Simulation summary

Q: What does HSE06 give for Na2PtC6N6 in P-31m?
A: The mean atomic volume is 17.4 Å³/atom.

Task: estimate the PET-OMat-S (machine-learned potential) result for Mg2Y3Al in P-3m1, no. 164.
Answer: mean atomic volume 25.8 Å³/atom

Q: What does PBEsol give for Y2FeC2 in C2/m (no spin)?
A: The mean atomic volume is 15.0 Å³/atom.

Q: What does HSE12s+SOC give for Mg10N4SeS3 in P1?
A: The mean atomic volume is 15.0 Å³/atom.

Q: What does Stillinger-Weber (force field) give for CdHg3S2TeSe in Imm2, no. 44 (Imm2 ordering, 50% unlike pairs)?
A: The mean atomic volume is 27.8 Å³/atom.

Q: What does HSE06 give for Mg2CdZnTe4 in I-42m, no. 121?
A: The mean atomic volume is 32.9 Å³/atom.

Task: estimate the EAM (force field) result for Ti5Mo4Cu in P4/mmm, no. 123.
Answer: mean atomic volume 16.1 Å³/atom

Q: What does r2SCAN give for SrZn5 in F-43m, no. 216?
A: The mean atomic volume is 18.7 Å³/atom.
In experiments on SrZn5 (Pnma), the volume is 19.59 Å³/atom (diffraction).

Task: estimate the AM05 result for Cu2HgGeS3Se in Cm.
Answer: mean atomic volume 20.7 Å³/atom

Q: What does r2SCAN give for MgZn3Se4 in Cm (Cm order with 42% unlike pairs)?
A: The mean atomic volume is 23.6 Å³/atom.

Task: estimate the MACE-MPA-0+D3(BJ) (machine-learned potential) result for C6H4BrNO in P2_1/c, no. 14 (P = 6 GPa).
Answer: mean atomic volume 10.3 Å³/atom
Experiment gives C6H4BrNO (P21/c) at ambient pressure a volume of 12.52 Å³/atom (290 K, diffraction).

Task: estimate the PBEsol result for Sc2AlSb in Cmcm, no. 63.
Answer: mean atomic volume 22.8 Å³/atom

Task: estimate the SevenNet-0 (machine-learned potential) result for KVCl6 in F-43m (+1% uniaxial strain along [111]).
Answer: mean atomic volume 30.9 Å³/atom

Q: What does MACE-MPA-0 (machine-learned potential) give for PbSrBiSbO6 in F-43m, no. 216?
A: The mean atomic volume is 15.8 Å³/atom.

Q: What does MACE-MPA-0 (machine-learned potential) give for CaBAsO5 in P3_121, no. 152?
A: The mean atomic volume is 12.0 Å³/atom.

Task: estimate the LDA result for potassium peroxide in Cmce, no. 64 ([100] axis strained uniaxially by -1.5%).
Answer: mean atomic volume 17.3 Å³/atom
When unstrained KO (Cmce) is measured, the volume is 19.10 Å³/atom (diffraction).

Q: What does HSE06 give for Ta5Pd in C2/m, no. 12?
A: The mean atomic volume is 17.5 Å³/atom.

Task: estimate the PBEsol result for TaWMo2Co12 in P-6m2 (-2% biaxial strain in the (0001) plane).
Answer: mean atomic volume 10.9 Å³/atom

Task: estimate the r2SCAN result for kesterite Cu2ZnGeTe4 ([001] axis strained uniaxially by +0.5%).
Answer: mean atomic volume 27.2 Å³/atom

Task: estimate the LDA result for Pb4As2O in I4mm, no. 107.
Answer: mean atomic volume 25.3 Å³/atom

Task: estimate the PBEsol result for ThCr2Si2-type SmCo2P2 ([001] axis strained uniaxially by +0.8%).
Answer: mean atomic volume 14.0 Å³/atom

Task: estimate the PET-MAD-S 1.6+D3(BJ) (machine-learned potential) result for silver aluminum telluride in I-42d, no. 122.
Answer: mean atomic volume 30.1 Å³/atom
When it is measured, the volume is 29.31 Å³/atom (diffraction).

Task: estimate the r2SCAN result for Pd2AgS4 in P2/m.
Answer: mean atomic volume 19.3 Å³/atom

Task: estimate the PBEsol result for Mn3N in P6_322, no. 182.
Answer: mean atomic volume 9.4 Å³/atom

Q: What does r2SCAN give for TaCo6Ti5 in Cmmm, no. 65?
A: The mean atomic volume is 13.5 Å³/atom.

Task: estimate the r2SCAN result for Sr2TeSeV4O16 in C2/m, no. 12 (P = 4.5 GPa).
Answer: mean atomic volume 13.7 Å³/atom

Task: estimate the MACE-MPA-0 (machine-learned potential) result for ordered Hf0.5Ti2.5Sn2 in P4/m, no. 83.
Answer: mean atomic volume 19.6 Å³/atom

Q: What does WC give for MoTlF6 in Fm-3m, no. 225?
A: The mean atomic volume is 25.7 Å³/atom.

Task: estimate the PBEsol result for Lu2IrCo in P4/mmm, no. 123.
Answer: mean atomic volume 17.5 Å³/atom

Q: What does PET-OMat-S (machine-learned potential) give for Cu2SnTe3 in Cc, no. 9 (chemically ordered, P1)?
A: The mean atomic volume is 29.4 Å³/atom.

Task: estimate the SevenNet-0 (machine-learned potential) result for VCr2CoRh4 in I4/mmm (at 1.5 GPa).
Answer: mean atomic volume 13.2 Å³/atom

Q: What does SOGGA give for lanthanum cobaltite in Imma, no. 74 (P = 3 GPa)?
A: The mean atomic volume is 10.6 Å³/atom.
Measurements on LaCoO3 (Pm-3m) at ambient pressure find a volume of 11.15 Å³/atom (diffraction).